Computed values

Formula; Symmetry; System; Method; Mean atomic volume [Å³ per atom]; experimental value
B2 FeCo; Pm-3m, #221; -3% strain applied along the [110] axis; CHGNet 0.3.0 (machine-learned potential); 11; unstrained FeCo (Pm-3m): volume = 11.66 Å³/atom (diffraction)
NiPtFeMn; Pmmm, #47; -; MACE-MPA-0 (machine-learned potential); 13; -
TaWSe4; P-6m2; -; rev-vdW-DF2; 21; -
InCr2Sc6; Immm, #71; -; PBE; 22; -